tetragonal Ti2PbCaO6 in P4mm, No. 99 by MACE-MPA-0 (machine-learned potential) → formation energy -2.9 eV atom⁻¹
orthorhombic ordered W0.5Mo0.5 in Cmmm, No. 65 by PBEsol → mean atomic volume 16 Å^3/atom
MoSSe in P-6m2, +6.75% shear strain between [11-20] and [1-100] by GFN1-xTB (tight binding) → E(ε) − E(0) 13.75 meV per atom, shearing stress 3.426 GPa
Al2CS in R3m, +2% uniaxial strain along [11-20] by LDA (remark: without LO-TO splitting) → highest Γ-point phonon frequency 748 cm-1
tetragonal Al4NiPt in I422, No. 97 by RPBE → mean atomic volume 15 Å^3/atom
orthorhombic Zn3HgCdSe5 in Imm2, No. 44 by r2SCAN (remark: doubtful: it includes the strain energy of another functional's geometry) → formation energy -0.7 eV atom⁻¹
cubic Co4WTi in F-43m, No. 216 by WC → magnetization M 0.0 μB/atom
KLaSTe in R3m by PET-OMat-S (machine-learned potential) → mean atomic volume 34 Å^3/atom
trigonal AlAgTi in P3m1, No. 156 by PBEsol → Hill-averaged shear modulus G_H 36.77 GPa, Hill-averaged Young's modulus 99.55 GPa, single-crystal elastic constant C11 166.5 GPa, single-crystal elastic constant C12 100.4 GPa, single-crystal elastic constant C13 67.29 GPa, single-crystal elastic constant C33 217.1 GPa
tetragonal NbTiSr2O6 in P4/mmm, No. 123 by PBE → mean atomic volume 13 Å^3/atom
ilmenite silver bismuthate by PBE+D3 → mean atomic volume 15 Å^3/atom; vs experiment: volume = 14.81 Å³/atom (diffraction)
rhombohedral HfSi4C5 in R3m, No. 160 by HSE06+D3(BJ)-ATM → theoretical band gap 1.9 eV